Task: estimate the PBEsol result for GaAl4N5 (space group I4/m, tetragonal) (+1.5% uniaxial strain along [001]) (remark: without LO-TO splitting).
Answer: maximum zone-center phonon frequency (no LO-TO splitting) 692 cm^-1

Q: What does SevenNet-l3i5 (machine-learned potential) give for Fe3Ge (space group Pm-3m, cubic) (+0.8% biaxial strain in the (001) plane) (remark: without LO-TO splitting)?
A: The maximum zone-center phonon frequency (no LO-TO splitting) is 199 cm^-1.

Experimentally, ZrS2 (1T trigonal (phase I), P-3m1) has a highest zone-centre phonon of 332.7 cm⁻¹ (powder, Raman scattering).
Task: estimate the PBEsol result for zirconium disulfide (ZrS2) (space group Fd-3m, cubic) (remark: without LO-TO splitting).
Answer: maximum zone-center phonon frequency (no LO-TO splitting) 328 cm^-1

Task: estimate the PET-OMAD-S (machine-learned potential) result for In3Ga3As2Bi4 (space group Pmm2, orthorhombic) (remark: without LO-TO splitting).
Answer: maximum zone-center phonon frequency (no LO-TO splitting) 207 cm^-1

Q: What does PET-OMat-S (machine-learned potential) give for PtCu2Al (space group F-43m, cubic) (remark: without LO-TO splitting)?
A: The maximum zone-center phonon frequency (no LO-TO splitting) is 275 cm^-1.

Q: What does r2SCAN give for Ba2AgCuBi2 (space group P-6m2, hexagonal) (remark: without LO-TO splitting)?
A: The maximum zone-center phonon frequency (no LO-TO splitting) is 141 cm^-1.

Task: estimate the MACE-MPA-0 (machine-learned potential) result for magnesium germanium nitride (MgGeN2) (space group I-42d, tetragonal) (remark: without LO-TO splitting).
Answer: maximum zone-center phonon frequency (no LO-TO splitting) 699 cm^-1

Q: What does PET-MAD-S 1.6 (machine-learned potential) give for NiAs-type titanium monoselenide (+1% biaxial strain in the (11-20) plane) (remark: without LO-TO splitting)?
A: The maximum zone-center phonon frequency (no LO-TO splitting) is 285 cm^-1.

Task: estimate the PBEsol result for Cs3RbBr4 (space group Cmmm, orthorhombic) (+3% uniaxial strain along [001], other dimensions held) (remark: without LO-TO splitting).
Answer: maximum zone-center phonon frequency (no LO-TO splitting) 84 cm^-1

Q: What does PBEsol give for AgCuF6 (space group R-3) (+2.4% biaxial strain in the (11-20) plane, other dimensions held) (remark: without LO-TO splitting)?
A: The maximum zone-center phonon frequency (no LO-TO splitting) is 528 cm^-1.

Task: estimate the r2SCAN result for NiIr7 (space group Fm-3m) (remark: without LO-TO splitting).
Answer: maximum zone-center phonon frequency (no LO-TO splitting) 215 cm^-1

Q: What does r2SCAN give for TeSeO6 (space group R-3, rhombohedral) (+1.2% uniaxial strain along [0001]) (remark: without LO-TO splitting)?
A: The maximum zone-center phonon frequency (no LO-TO splitting) is 785 cm^-1.

Task: estimate the PET-OMat-S (machine-learned potential) result for La3CoSn (space group Pm-3m) (remark: without LO-TO splitting).
Answer: maximum zone-center phonon frequency (no LO-TO splitting) 126 cm^-1

Q: What does r2SCAN give for Li2ClI (space group I-42d, tetragonal) (-1.5% biaxial strain in the (001) plane) (remark: without LO-TO splitting)?
A: The maximum zone-center phonon frequency (no LO-TO splitting) is 389 cm^-1.

Task: estimate the SG4 result for HfNi2Si2 (space group I4/mmm, tetragonal) (remark: without LO-TO splitting).
Answer: maximum zone-center phonon frequency (no LO-TO splitting) 523 cm^-1

Task: estimate the rVV10 result for HfZrSnSe6 (space group P312, trigonal) (-0.5% biaxial strain in the (0001) plane) (remark: without LO-TO splitting).
Answer: maximum zone-center phonon frequency (no LO-TO splitting) 219 cm^-1

Q: What does PET-OMAD-S (machine-learned potential) give for CoAl2 (space group I4/mmm, tetragonal) (remark: without LO-TO splitting)?
A: The maximum zone-center phonon frequency (no LO-TO splitting) is 464 cm^-1.

Task: estimate the MACE-MPA-0 (machine-learned potential) result for LuMgPO (space group R-3m, rhombohedral) (remark: without LO-TO splitting).
Answer: maximum zone-center phonon frequency (no LO-TO splitting) 513 cm^-1

Q: What does Stillinger-Weber (force field) give for ZnHgSTe (space group Pmm2, orthorhombic) (remark: without LO-TO splitting)?
A: The maximum zone-center phonon frequency (no LO-TO splitting) is 430 cm^-1.

Q: What does r2SCAN give for TiAgB (space group Cmcm, orthorhombic) (+2.4% biaxial strain in the (100) plane) (remark: without LO-TO splitting)?
A: The maximum zone-center phonon frequency (no LO-TO splitting) is 774 cm^-1.

Task: estimate the r2SCAN+D3(BJ)-ATM result for NaNCO (space group R-3, rhombohedral) (remark: without LO-TO splitting).
Answer: maximum zone-center phonon frequency (no LO-TO splitting) 2183 cm^-1

Experiment gives unstrained PdSe2 (orthorhombic puckered pentagonal layered, Pbca) a highest zone-centre phonon of 271.5 cm⁻¹ (300 K, Raman).
Task: estimate the vdW-DF2 result for palladium diselenide (PdSe2) (space group P-3m1, trigonal) (on the lattice of PdTe2) (remark: without LO-TO splitting).
Answer: maximum zone-center phonon frequency (no LO-TO splitting) 171 cm^-1

Task: estimate the PBEsol result for BaSn2S3 (space group I4/mmm, tetragonal) (remark: without LO-TO splitting).
Answer: maximum zone-center phonon frequency (no LO-TO splitting) 223 cm^-1

Q: What does r2SCAN give for Ag2HgSnS2Se2 (space group Fmm2, orthorhombic) (-2.4% biaxial strain in the (001) plane) (remark: without LO-TO splitting)?
A: The maximum zone-center phonon frequency (no LO-TO splitting) is 324 cm^-1.